Calculated properties

Crystal & Space group & System & Theory & Remark & Bulk modulus B$_{0}$ [GPa] & measured \\
\hline
zinc-blende GaP & - & - & DFT-PBE & - & 77 & bulk modulus 88.2 GPa (zincblende, ultrasonic) \\
orthorhombic Fe$_{7}$C$_{3}$ & Pnma, #62 & - & HSE06, Reuss's bound, as under hydrostatic pressure & it relaxed far from the starting structure & 138 & Fe7C3 (phase not stated): bulk modulus 186 GPa (300 K, ferromagnetic, powder X-ray diffraction) \\
smithsonite (ZnCO3) & R-3c & - & PBEsol, Reuss's bound, as under hydrostatic pressure & - & 125 & bulk modulus 124 GPa \\
cubic GaSb & - & - & RPBE & - & 40 & bulk modulus 57 GPa \\
BaB$_{6}$ & Pm$\bar{3}$m, #221 & - & r2SCAN0 & - & 155 & - \\
Sr$_{2}$Co$_{2}$O$_{5}$ & Ima2, #46 & - & DFT (LDA) & - & 128 & - \\
filled skutterudite PrFe$_{4}$P$_{12}$ & - & - & DFT-PBE & - & 157 & - \\
rock-salt EuTe & Fm$\bar{3}$m, #225 & - & DFT (r2SCAN) & - & 35 & bulk modulus 35.7 GPa (77.6 K) \\
chalcopyrite ZnGeP$_{2}$ & I$\bar{4}$2d, #122 & at the r2SCAN geometry & RPA & - & 87 & bulk modulus 79 GPa (energy-dispersive x-ray diffraction in a diamond anvil cell) \\
perovskite NaMnF$_{3}$ & - & - & DFT (r2SCAN) & - & 67 & - \\
B20 FeSi & - & - & revPBE & - & 210 & bulk modulus 160 GPa (B20, powder, neutron diffraction) \\
cubic KTaO$_{3}$ & - & - & SCAN & - & 214 & bulk modulus 230 GPa \\